Computed values

According to DFT-r2SCAN, La2Ta2O7Br2 in C2/m, #12 has an E_form of -3.14 eV atom⁻¹.
At the DFT-HSE06 level, Ru2ZrAl in Fm-3m shows an E_form of -0.88 eV atom⁻¹.
At the DFT-r2SCAN level, Ba8Ta16PoO24(PO3)(PO4)15 in P1 shows an E_form of -2.91 eV atom⁻¹.
According to DFT-r2SCAN, the lutetium actinium sulfide Lu2AcS4 in Cmcm, #63 has an E_form of -2.36 eV atom⁻¹.
According to DFT-r2SCAN, In8Ge6BPO28 in Cm has an E_form of -1.91 eV atom⁻¹.
According to DFT-r2SCAN, the calcium nitride CaN4 in Cmmm, #65 has an E_form of -0.33 eV atom⁻¹.
According to r2SCAN+rVV10, Ba2La8Al2Sb2O3 in P4/mmm has an E_form of -1.62 eV atom⁻¹.
According to r2SCAN+U, LiAlCr2V2O8 in Imm2, #44 has an E_form of -2.61 eV atom⁻¹.
Experiment gives LiZnN (F-43m) a formation enthalpy of -0.475 eV/atom (powder, high-temperature oxide melt drop solution calorimetry). According to DFT-r2SCAN, the lithium zinc nitride LiZnN in F-43m, #216 has an E_form of -0.39 eV atom⁻¹.
At the r2SCAN+rVV10 level, the titanium niobium selenide TiNb6Se13 in P21/m, #11 shows an E_form of -1.06 eV atom⁻¹.
According to r2SCAN+rVV10, the calcium magnesium chloride CaMgCl4 in I41/a, #88 has an E_form of -2.47 eV atom⁻¹.
According to DFT-r2SCAN, the potassium gallium chromium nitride K3GaCrN4 in Pnna, #52 has an E_form of -0.40 eV atom⁻¹.